We ran rev-vdW-DF2 on rocksalt CoO in #225 and found that its calculated band gap is 0.00 eV.
We ran GGA-PBE on cubic Laves phase LaAl2 and found that its volume is 22.6 Å³/atom.
When intermetallic TaPt3 in #11 is calculated with rVV10, the formation energy is -0.68 eV/atom.
We ran r²SCANh on thulium iron oxide (TmFeO3) in #62 and found that its lattice constant a is 5.542 Å, its lattice constant b is 7.536 Å and its lattice constant c is 5.188 Å. Experimentally, it has a = 5.576, b = 7.584, c = 5.251 Å (diffraction, on the paper's own axes).
When BaV2O6·H2O in #19 is calculated with GGA-PBE, the elastic constant C33 is 23.0 GPa, the elastic constant C44 is 10.4 GPa and the elastic constant C66 is 22.4 GPa.
We ran HSE on rubidium indium sulfide (RbInS2) in #15 and found that its calculated band gap is 3.23 eV.
When dimorphite (As4S3) in Pnma is calculated with r²SCAN+D4, the formation energy is -0.13 eV/atom.
When perovskite KMgF3 is calculated with RPBE, the elastic constant C33 is 99.8 GPa, the elastic constant C44 is 41.0 GPa and the elastic constant C66 is 41.0 GPa. When it is measured, the C44 is 50 GPa (298 K, ultrasonic pulse superposition).
We ran DD-r²SCANH with spin-orbit coupling on thallium lead iodide (TlPbI3) in #63 (structure from r2SCAN with the rVV10 vdW correction) and found that its calculated band gap is 2.41 eV. Measurements on TlPbI3 (Cmcm) find a band gap of 2.3 eV.
We ran vdW-DF2 on spinel CdFe2O4 in Fd-3m (remark: in its own antiferromagnetic order) and found that its magnetic moment is 0.00 μB/atom.
When D022 TiAl3 is calculated with vdW-DF-cx, the volume is 15.7 Å³/atom.
When CuNb3O8 in P21/c is calculated with BLYP, the volume is 12.4 Å³/atom. Experiment gives it a volume of 11.67 Å³/atom (diffraction).